First-principles data

We ran r2SCAN on rhombohedral GaO3Sc in R32, no. 155 and found that its computed energy band gap is 4.58 eV.
When monoclinic Si8TaTi3 in Cm, no. 8 (+3.6% [010] uniaxial strain, lateral dimensions fixed) is calculated with AM05, the computed energy band gap is 0.00 eV.
We ran PBEsol on a sheet of ZrSnS4 (+1% biaxial strain in its plane) and found that its computed energy band gap is 0.20 eV.
When cubic BiKO6Zr2 in Fm-3m, no. 225 is calculated with HSEsol, the computed energy band gap is 1.90 eV.
We ran HSE03 on tetragonal O6Pb2SnZr in I4mm, no. 107 ((001) in-plane biaxial strain of -0.5%) and found that its computed energy band gap is 3.24 eV.
When orthorhombic IrPdSi in Amm2, no. 38 (cell parameters taken from PdNiSi) is calculated with r²SCAN+rVV10, the computed energy band gap is 0.00 eV.
Experiment gives unstrained PbFCl (P4/nmm) a band gap of 5.2 eV (single crystal, reflection spectroscopy). When matlockite (PbFCl) in P4/nmm (-3% biaxial strain in the (100) plane) is calculated with RPBE, the computed energy band gap is 3.66 eV.
Measurements on unstrained SZn (sphalerite, F-43m) find a band gap of 3.6 eV (at Γ). We ran GW (G₀W₀@PBE) on zinc-blende SZn (-0.8% strain applied along the [001] axis) and found that its computed energy band gap is 3.11 eV.